r²SCAN run on monoclinic ordered Sr₂TeBr₀.₅Cl₁.₅ [Cm, no. 8] (remark: without LO-TO splitting) finished: highest phonon wavenumber at q = 0 (without LO–TO splitting) = 183 1/cm
GGA-PBEsol run on SnZrSi2O7 [C2], on the lattice of SnZrGe2O7 (remark: without LO-TO splitting) finished: highest phonon wavenumber at q = 0 (without LO–TO splitting) = 923 1/cm
r²SCAN run on tetragonal ordered In₀.₄Ga₀.₆As [I-4m2, no. 119] (remark: without LO-TO splitting) finished: highest phonon wavenumber at q = 0 (without LO–TO splitting) = 264 1/cm; vs observed: In0.4Ga0.6As (alloy, F-43m): highest zone-centre phonon = 260 cm⁻¹ (far-infrared reflectivity)
HSE06 run on hexagonal YZnGa [P6₃mc, no. 186], 12 GPa (remark: without LO-TO splitting) finished: highest phonon wavenumber at q = 0 (without LO–TO splitting) = 253 1/cm
PET-MAD-S 1.6 (machine-learned potential) run on hexagonal TiCuGe [P-62m, no. 189] (remark: without LO-TO splitting) finished: highest phonon wavenumber at q = 0 (without LO–TO splitting) = 301 1/cm
Stillinger-Weber (force field) run on rhombohedral ordered Cd₀.₇₅Zn₀.₂₅Se [R3m, no. 160] (remark: without LO-TO splitting) finished: highest phonon wavenumber at q = 0 (without LO–TO splitting) = 311 1/cm
r2SCAN+D3(BJ) run on orthorhombic SbAsS₃ [Pmn2₁, no. 31] (remark: without LO-TO splitting) finished: highest phonon wavenumber at q = 0 (without LO–TO splitting) = 381 1/cm
vdW-DF3-opt2 run on cubic SrTe [Pm-3m, no. 221], in the unit cell of BaTe (remark: without LO-TO splitting) finished: highest phonon wavenumber at q = 0 (without LO–TO splitting) = 45 1/cm
r²SCAN run on rhombohedral NiAgCu₃ [R3m, no. 160] (remark: without LO-TO splitting) finished: highest phonon wavenumber at q = 0 (without LO–TO splitting) = 262 1/cm
r²SCAN run on hexagonal Mg₂CoSn [P6₃/mmc, no. 194], +2% axial strain in the [11-20] direction (remark: without LO-TO splitting) finished: highest phonon wavenumber at q = 0 (without LO–TO splitting) = 289 1/cm
HSE06 run on Ni2AlSi [Fm-3m] (remark: without LO-TO splitting) finished: highest phonon wavenumber at q = 0 (without LO–TO splitting) = 337 1/cm
PET-OMat-S (machine-learned potential) run on trigonal ordered In₀.₂₅Al₀.₇₅Sb₀.₂₅As₀.₇₅ [P3m1, no. 156], (10-10) in-plane biaxial strain of -1.5% (remark: without LO-TO splitting) finished: highest phonon wavenumber at q = 0 (without LO–TO splitting) = 366 1/cm